Calculated properties

* CoSi (cobalt silicide) [Pnma], +0.5% uniaxial strain along [010]: hybrid DFT (HSE06) DOS near E_F (about ±0.2 eV) 0.173 states/eV per atom
* cubic ZnS, +4.5% shear strain between [110] and [001]: DFT (r2SCAN) strain energy per atom 6.225 meV/atom, stress in shear 2.297 GPa
* HfSnO (hafnium tin oxide) [P3m1]: hybrid DFT (HSE06) lowest optical phonon frequency at Γ (imaginary shown as negative) 67.02 cm-1
* Pb5Se4Te [R-3m], +1% biaxial strain in the (0001) plane: hybrid DFT (HSE06) unit-cell edge length a 4.455 angstrom, unit cell dimension c 53.50 angstrom, ρ_calc 8.013 g/cm3, average nearest-neighbor distance ⟨d_NN⟩ 3.116 angstrom, minimum first-shell distance around Pb 3.099 angstrom, distance from Pb to its farthest first-shell neighbor 3.235 angstrom
* NaYSSe [R3m]: hybrid DFT (HSE06) calculated lowest direct bandgap 3.783 eV
* YMgNS [R-3m]: rVV10 (remark: doubtful: the cell is unstable against strain in DFT) C11 69.50 GPa, C12 92.75 GPa, C13 20.96 GPa, C33 57.76 GPa, C44 4.34 GPa
* KSnAs (potassium tin arsenide) [R3m]: DFT (PBEsol) cell volume per atom 31.0 Å^3/atom [observed: KSnAs (P63mc): volume = 31.21 Å³/atom (diffraction)]
* Hf-Rh-Pt-Au compound HfRhPtAu [Pmmm]: hybrid DFT (HSE06) ΔE_f -0.96 eV atom⁻¹
* Ta-Nb-V compound TaNbV3 [Cm]: PET-MAD-S 1.6 (machine-learned potential) ΔE_f 0.04 eV atom⁻¹
* monoclinic LuOF: MS0 cell volume per atom 13.3 Å^3/atom
* Zr-Nb-Al-Ga compound ZrNbAl3Ga [R3m]: hybrid DFT (HSE06) cell volume per atom 16.4 Å^3/atom
* Ti-Pt-Cu compound TiPtCu2 [P4/mmm]: hybrid DFT (HSE06) (remark: doubtful: a missing or small moment may come from starting with too little spin, or none) ΔE_f -0.29 eV atom⁻¹
* LiAgB2O4 [I-4]: DFT (PBEsol) (remark: without LO-TO splitting) ω_max(Γ) 935 cm-1
* B2 NiAl [Pm-3m]: DFT (LDA) cell volume per atom 11.4 Å^3/atom [observed: volume = 11.96 Å³/atom (diffraction)]
* W-Ru-Zn compound WRu2Zn [Fm-3m], at 7.5 GPa: hybrid DFT (HSE06) (remark: without LO-TO splitting) ω_max(Γ) 272 cm-1
* Na2CdZnP2 [P-6m2]: DFT (r2SCAN) (remark: doubtful) hole effective mass (harmonic mean over directions) 0.187 m0